According to r2SCAN+rVV10, Sr3P2 (space group I-42d) has a volume of 30.0 Å³ per atom. At the RPBE level, the (10$\bar{1}$) face of Ti$_{4}$Cu$_{2}$In$_{5}$ intermetallic (space group P2/m) shows an adsorption energy of O by RPBE of -1.59 eV, an adsorption energy of CO by RPBE of -1.07 eV and an adsorption energy of O less that of CO by RPBE of -0.53 eV. At the r²SCAN level, KCr4O8 (space group I4/m) shows a volume of 10.7 Å³ per atom. At the r2SCAN, against HSE06's band edges level, a Cu atom occupying a Zn lattice site in zinc beryllium sulfide (Zn$_{3}$BeS$_{4}$) (space group R3m) shows a defect's acceptor level, above the valence-band top of 1.47 eV and a defect's deepest level, from the nearer band edge of 1.47 eV. According to r²SCAN, a (110)-oriented ordered HgSe$_{0.25}$S$_{0.75}$ surface (space group C2) has a surface energy of 0.15 J/m². At the a hybrid's calculation of manganese's light (HSE06 ΔSCF on r2SCAN+U's structure, scaled to measurement) level, Mg5Se4S (space group Immm) shows an energy of Mn²⁺'s emission of 1.9 eV. According to r2SCAN+rVV10, Dy2Se2S (space group Immm) has a shear modulus of 29 GPa and a Young's modulus of 74 GPa. According to Boltzmann equation in PET-MAD, on a structure that the potential relaxed and DFT didn't, CuIn$_{2}$AsTe$_{2}$ (space group I$\bar{4}$m2) (temperature: 300) (remark: without scattering by electrons) has a lattice thermal conductivity along b at 300 K by the Boltzmann equation in a learned potential of 9.70 W/(m K) and a lattice thermal conductivity along c at 300 K by the Boltzmann equation in a learned potential of 7.74 W/(m K). According to r2SCAN+U, lithium titanium vanadium oxide (LiTi$_{2}$V$_{3}$O$_{8}$) (space group R$\bar{3}$m) has a mass that the first step gives off as O2 of 1.4 %. According to r²SCAN, Ce$_{3}$PI$_{3}$ (space group I4$_{1}$32) has a density of 5.73 g/cm³, an energy above competing phases of -14 meV/atom, a cohesive energy of 4.34 eV/atom and a states at Fermi level of 0.39 per eV per atom. At the r²SCAN level, iron titanium oxide (Fe$_{2}$TiO$_{5}$) (space group P$\bar{1}$) shows an energy of formation of -2.20 eV per atom. In the lab, Fe2TiO5 (pseudobrookite, Cmcm) shows a formation enthalpy of -1753.5 kJ/mol (298 K). At the the study of adsorption in HSE06 (starting from r2SCAN's structures) level, the (110) face of neodymium gallium oxide (Nd$_{3}$GaO$_{6}$) (space group Cmc2$_{1}$) (remark: at this coverage) shows an adsorption energy of H by HSE06 of 0.73 eV.